DFT results

1. BaPbSn2O6 (space group No. 123), -2% [110] uniaxial strain: AM05 calculated band gap 0.65 eV
2. Sn2S3Se (space group No. 156), at a pressure of 4 GPa: PBE+D3(BJ) calculated band gap 0.41 eV
3. AgAu3O2 (space group No. 166), (0001) biaxial strain, ε = -1.5%: HSE06@PBE calculated band gap 1.63 eV
4. KLiZnS2 (space group No. 119): PBE calculated band gap 2.64 eV
5. gamma-Nb4N3, (001) biaxial strain, ε = +1%: AM05 calculated band gap 0.00 eV; vs measured: unstrained Nb4N3 (tetragonal, I4/mmm): band gap = 0 eV (a metal, no gap)
6. Cd3Br4Cl2 (space group No. 2): PBE0@PBE calculated band gap 4.75 eV
7. elpasolite K2NaCrF6: PW91 calculated band gap 2.34 eV
8. MgNiClBr3, 2D form: WC calculated band gap 0.91 eV
9. Cs2BaSnI6 (space group No. 83), (001) biaxial strain, ε = +1%: PBEsol calculated band gap 1.54 eV
10. ScB3N4 (space group No. 38): HSE06 calculated band gap 1.36 eV
11. Al4HfTiO10 (space group Amm2), +2.4% biaxial strain in the (001) plane, other dimensions held: r²SCAN calculated band gap 3.53 eV
12. TlAg3Se2 (space group C2/m), -1.6% biaxial strain in the (001) plane: HSE06@PBE calculated band gap 0.96 eV
13. NbZr3Se8 (space group Pmm2): GFN1-xTB (tight binding) (remark: doubtful: it relaxed to a cell whose proportions differ from the given one's by over 8%) calculated band gap 0.00 eV
14. Sn5SiGe6 (space group P31m), +4.5% shear strain between [1-100] and [11-20]: PBEsol calculated band gap 0.00 eV
15. CdZn3O4 (space group No. 8): PBEsol calculated band gap 0.29 eV; vs measured: CdZn3O4 (alloy, P63mc): band gap = 2.46 eV (film, near-band-edge luminescence)
16. InGaS2 (space group No. 187): HSEsol calculated band gap 1.76 eV
17. Pb3Hg2S5 (space group No. 12): PBEsol (remark: doubtful: the gap is so narrow that the bands may be crossed or inverted) calculated band gap 0.14 eV
18. In2Ga3Al3N8 (space group Pm), -1% biaxial strain in the (100) plane: PBE0@PBE calculated band gap 3.34 eV
19. Na2LiSc3S6 (space group P2/m), at 20 GPa: RPBE calculated band gap 0.00 eV
20. Sb (space group No. 194): PBE+D3(BJ) calculated band gap 0.00 eV; vs measured: Sb (amorphous): band gap = 0.1 eV
21. Al2PAs (space group No. 160), (0001) biaxial strain, ε = +2%: GW (G0W0 from PBE) calculated band gap 2.03 eV
22. Fe7O8 (space group No. 166), -4.5% [0001] uniaxial strain: r²SCAN calculated band gap 0.00 eV
23. RuCuAl (space group I4mm): LDA calculated band gap 0.00 eV
24. AuCuHg2Si2 (space group F222), at 5 GPa: PBE calculated band gap 0.00 eV
25. TaO2F (space group No. 131), (100) biaxial strain, ε = -2.4%: HSE06@PBE calculated band gap 4.00 eV; vs measured: unstrained TaO2F (Pm-3m): optical gap = 4.1 eV (powder, diffuse reflectance)
26. Ga2AlAs3 (space group No. 156): HSE06@PBE calculated band gap 1.53 eV
27. CaCl2 (space group No. 225): PBE0@PBE calculated band gap 7.18 eV; vs measured: CaCl2 (Pnnm): band gap = 10.5 eV (single crystal, XPS and quantum yield)
28. SrGaAlTe4 (space group No. 23), lattice parameters set to BaGaAlTe4 values: LDA (remark: doubtful) calculated band gap 0.77 eV
29. HfTi3O8 (space group No. 6): HSEsol calculated band gap 4.51 eV
30. Sn2Si3CGe4 (space group No. 44), (001) biaxial strain, ε = -1%: r²SCAN calculated band gap 0.00 eV
31. Sc2SeTe2 (space group R3m): GW (G0W0 from PBE) calculated band gap 1.33 eV
32. InGaAlP3 (space group No. 8): HSE06@PBE calculated band gap 2.20 eV